Simulation summary

WIr$_{3}$O$_{8}$ (C2/m) by PBEsol => shortest distance from O to its first shell of neighbours 1.949 Å, longest distance from O to its first shell of neighbours 2.045 Å
Hf5CN4 (R-3m) by PBE => volume 12 Å³/atom
alpha-GeTe (R3m), +0.5% uniaxial strain along [11-20] by PBEsol => lowest optical phonon at the zone centre (negative if imaginary) 68.17 cm⁻¹
ordered Cd$_{0.4}$Zn$_{0.6}$S (R3m), -2% biaxial strain parallel to (11$\bar{2}$0) by Stillinger-Weber (force field) => energy relative to the unstrained cell 8.512 meV/atom, mean in-plane stress, positive in tension -3.240 GPa
LiScO2 (P-6m2) by PBE => lowest optical phonon at the zone centre (negative if imaginary) 255.0 cm⁻¹, mean electronic relative permittivity 3.941, long-wavelength refractive index (mean over directions) 1.985, birefringence (extraordinary less ordinary index) 0.240
gallium selenide, nanosheet, in-plane ε$_{xx}$ = ε$_{yy}$ = +2.4% by AM05 => energy relative to the unstrained cell 9.343 meV/atom, mean in-plane stress, positive in tension 1.889 N/m
TiTaWCo$_{9}$ (P4mm) by MS2 => volume 11 Å³/atom
silver chloride (F$\bar{4}$3m) by PBE => formation energy -0.5 eV/atom; vs measured: AgCl (chlorargyrite, Fm-3m): formation enthalpy = -127.1 kJ/mol (298.15 K)
antifluorite sodium selenide by SevenNet-l3i5 (machine-learned potential) => volume 27 Å³/atom; vs measured: volume = 26.31 Å³/atom (diffraction)
In4Ga3AlN8 (Pm), +3% shear strain between [001] and [010] by PET-OMat-S+D3(BJ) (machine-learned potential) => energy relative to the unstrained cell 2.476 meV/atom, shear stress 1.936 GPa
WMo$_{2}$Si$_{6}$ (C222), -1.5% biaxial strain parallel to (001) by PBEsol => energy relative to the unstrained cell 8.761 meV/atom, mean in-plane stress, positive in tension -7.259 GPa
RbO (F-43m) by PBEsol => volume 30 Å³/atom
PbCdSSe (R3m), +3% biaxial strain parallel to (0001) by rev-vdW-DF2 (remark: doubtful) => mean electron effective mass 0.15 m_e
Pd$_{3}$Si$_{2}$ (P$\bar{6}$m2) by AM05 => volume 15 Å³/atom
Ge3Si (R-3m), +1.5% biaxial strain in the (0001) plane, other dimensions held by PBE => mean distance to the nearest neighbour 2.461 Å, shortest distance from Si to its first shell of neighbours 2.372 Å, longest distance from Si to its first shell of neighbours 2.478 Å
TaNi$_{3}$Cu$_{3}$Ga (Pmmm) by PBEsol => longest distance from Ga to its first shell of neighbours 2.663 Å
MgFeCr$_{4}$O$_{8}$ (Imm2), -0.75% uniaxial deformation along [100] by r²SCAN => largest spin moment on one atom 3.564 μB
NiAl$_{7}$ (P$\bar{6}$m2), +1.5% biaxial strain parallel to (0001) by BLYP => volume 17 Å³/atom
vanadium dioxide, nanosheet by SevenNet-l3i5 (machine-learned potential) => lowest optical phonon at the zone centre (negative if imaginary) 36.57 cm⁻¹
wurtzite Si$_{0.5}$Ge$_{0.5}$ (P6$_{3}$mc) by PBEsol => computed band gap 0.3 eV; vs measured: Si0.5Ge0.5 (alloy, amorphous): optical gap = 1.45 eV (film, hydrogenated a-Si,Ge:H, about 50 at.% Ge, glow discharge, Tauc plot)
RuCoNiSi6 (P3m1), at 4.5 GPa by BLYP => density of states within about 0.2 eV of the Fermi level 0.341 states/eV per atom
titanium dioxide (P6$_{2}$22) by PBE => mean electron effective mass 1.20 m_e; vs measured: TiO2 (anatase, I41/amd): electron mass = 1 m_e (approximate)
hcp yttrium (P6$_{3}$/mmc), at 4.5 GPa by MEAM (force field) => volume 30 Å³/atom; vs measured: Y (P63/mmc) at ambient pressure: volume = 33.01 Å³/atom (diffraction)
CaCNSb (R3m) by MACE-MPA-0 (machine-learned potential) => volume 22 Å³/atom